Calculations on ScNb2MoC3H in No. 160 with GGA-PBEsol yield a formation energy of -0.5 eV per atom.

With r2SCAN, for the best-conducting or the mean polarisation, we obtain for tantalum aluminum carbide (Ta3Al2C) in No. 213 (remark: above a zero of ε1 at 0.14 eV that is too damped to count) an energy of the lowest plasmon for the best-conducting or the mean polarisation of 19.81 eV.

Calculations on ordered Ge1.5Si0.5Te3 in No. 148 with r2SCAN+rVV10 yield a bulk modulus of 15 GPa.

With r2SCAN+D4, we obtain for rock-salt LiI a volume of 27 Å³ per atom. Experiment gives it a volume of 27.00 Å³/atom (diffraction).